Computed values

We ran HSE06@PBE on Ga₄Te₃Se (P3m1, #156) (+0.75% (0001) biaxial strain) and found that its calculated energy gap is 0.5 eV.

When LuIn₃ (Pm-3m, #221) is calculated with revPBE (remark: without LO-TO splitting), the top zone-centre optical mode is 131 1/cm.

When SnGeS2 (P4mm) is calculated with SCAN, the hole effective mass (harmonic mean over directions) is 0.312 m_e.

When InAlO₃ (R3m, #160) (-3% (11-20) biaxial strain) is calculated with r²SCAN+rVV10, the elastic strain energy is 20.30 meV/atom and the average of the two in-plane principal stresses (tension taken as positive) is -9.581 GPa.

We ran PET-MAD-S 1.6+D3(BJ) (machine-learned potential) on CdHgI₄ (P-4m2, #115) and found that its ΔE_f is -0.8 eV per atom.

We ran MACE-MPA-0 (machine-learned potential) on ZrGe₃Si₂N₈ (Pm, #6) and found that its atomic volume is 13 Å³/atom.

We ran revPBE+D3(BJ) on InGa2AlS6 (R3) and found that its calculated smallest valence-to-conduction band gap at the same k-point is 1.285 eV.

When SnGeN₂ (Ima2, #46) ((010) biaxial strain, ε_∥ = +3%, ε_⊥ = 0) is calculated with PBE0@PBE, the calculated energy gap is 2.2 eV.

When A15 Mo3Os (Pm-3n) (-1.2% biaxial strain in the (001) plane) is calculated with DFT-PBEsol, the lowest optical phonon frequency at Γ (imaginary shown as negative) is 90.21 1/cm.

We ran DFT-PBEsol on zinc-blende AlAs (F-43m) (at 2 GPa) (remark: without LO-TO splitting) and found that its top zone-centre optical mode is 364 1/cm. As measured, AlAs (zinc blende, F-43m) at ambient pressure has a highest zone-centre phonon of 363 cm⁻¹ (Raman).

When RbSbF₆ (R-3, #148) (+1.2% (10-10) biaxial strain) is calculated with DFT-PBEsol, the calculated energy gap is 5.0 eV.

We ran DFT-PBEsol on Sc₂InN₃ (C2/m, #12) and found that its shortest N–neighbor distance in the first coordination shell is 2.193 Å and its maximum distance from N to its first-shell neighbors is 2.326 Å.

We ran mBJ on PbGeSSe (R3m, #160) and found that its effective mass of electrons is 0.18 m_e.

When cubic AlN (F-43m, #216) (+0.8% (110) biaxial strain) is calculated with PBE+D3(BJ), the mean electronic dielectric constant ε_∞ is 4.608 and the long-wavelength refractive index n_∞ averaged over polarisation directions is 2.147. When unstrained AlN (P63mc) is measured, the refractive index is 2.15 (at 413.3 nm). When unstrained AlN (zinc blende, F-43m) is measured, the electronic permittivity is 4.2.

We ran GW (G₀W₀@PBEsol) on zinc-blende ZnS (F-43m) (-0.5% biaxial strain in the (001) plane) and found that its calculated smallest valence-to-conduction band gap at the same k-point is 3.341 eV. Experimentally, unstrained ZnS (F-43m) has a band gap of 3.7 eV (295 K, optical transmission).

We ran DFT-PBEsol on α-Ga₄GeO₈ (C2/m, #12) (+2.25% shear deformation between [010] and [001]) and found that its hole effective mass (harmonic mean over directions) is 2.990 m_e, its elastic strain energy is 1.458 meV/atom and its shearing stress (τ) is 1.888 GPa.

When ScGa₂AlO₆ (R3, #146) is calculated with CHGNet 0.3.0 (machine-learned potential), the atomic volume is 10 Å³/atom.

When MgZnO₂ (Cm, #8) (+3% shear deformation between [100] and [010]) is calculated with rigid-ion Morse (force field), the elastic strain energy is 1.339 meV/atom and the shearing stress (τ) is 1.210 GPa.

We ran AM05 on TlVC₂ (R3m, #160) (remark: doubtful: it includes the strain energy of another functional's geometry) and found that its ΔE_f is 1.0 eV per atom.

When K₂PbSnBr₆ (P4/m, #83) (at p = 4 GPa) is calculated with PBE+D3, the atomic volume is 33 Å³/atom.

When GaAlP₂ (P3m1, #156) (at p = 2 GPa) is calculated with PW91 (remark: without LO-TO splitting), the top zone-centre optical mode is 438 1/cm.

We ran MACE-MPA-0 (machine-learned potential) on Ru2CO (P-6m2) (remark: without LO-TO splitting) and found that its top zone-centre optical mode is 510 1/cm.

We ran DFT (LDA) on ZnSiAs₂ (P4/mmm, #123) (remark: doubtful) and found that its average Fermi velocity is 9.625 10⁵ m/s.

When SnSi₃O₈ (C2/m, #12) (+1% (100) biaxial strain) is calculated with HSE06@PBE, the calculated smallest valence-to-conduction band gap at the same k-point is 5.272 eV.

We ran DFT (LDA) on K₄TiSe₄ (P-43m, #215) (remark: without LO-TO splitting) and found that its top zone-centre optical mode is 345 1/cm.

When PtAu (Pm-3m, #221) is calculated with PBE+rVV10L, the atomic volume is 17 Å³/atom.

We ran DFT-PBE on ZrVW (Imma, #74) (+1.2% (010) biaxial strain) and found that its D(E) averaged from about 0.2 eV below to about 0.2 eV above E_F is 1.239 states/eV per atom, its elastic strain energy is 3.776 meV/atom and its average of the two in-plane principal stresses (tension taken as positive) is 2.777 GPa.

When cotunnite-type PbF₂ (+2.4% (001) biaxial strain) is calculated with DFT-PBEsol, the lowest optical phonon frequency at Γ (imaginary shown as negative) is 25.69 1/cm, the mean electronic dielectric constant ε_∞ is 3.648 and the long-wavelength refractive index n_∞ averaged over polarisation directions is 1.910. In the lab, unstrained PbF2 (fluorite, Fm-3m) shows an electronic permittivity of 2.9 (approximate value). In the lab, unstrained PbF2 (orthorhombic, Pnma) shows a refractive index of 1.83 (powder, average index).

We ran r²SCAN+D3(BJ) on HgBr2 (P42/nmc) and found that its a-axis length is 4.190 Å, its lattice constant c is 11.29 Å, its density ρ is 6.038 g/cm³, its average nearest-neighbor distance is 2.652 Å, its shortest Hg–neighbor distance in the first coordination shell is 2.652 Å and its maximum distance from Hg to its first-shell neighbors is 2.652 Å. In experiments on HgBr2 (rhombic, Cmc21), the density is 6.109 g/cm³ (298 K).

We ran PBEsol+D3 on Au₂CdSnS₄ (I-42m, #121) and found that its atomic volume is 23 Å³/atom.

We ran HSE06@PBE on AlB₂N₃ (Amm2, #38) (at p = 3 GPa) and found that its calculated smallest valence-to-conduction band gap at the same k-point is 4.747 eV.

When TiSi₇C₈ (P3m1, #156) ((0001) biaxial strain, ε_∥ = -4.5%, ε_⊥ = 0) is calculated with DFT-PBEsol, the calculated energy gap is 0.4 eV.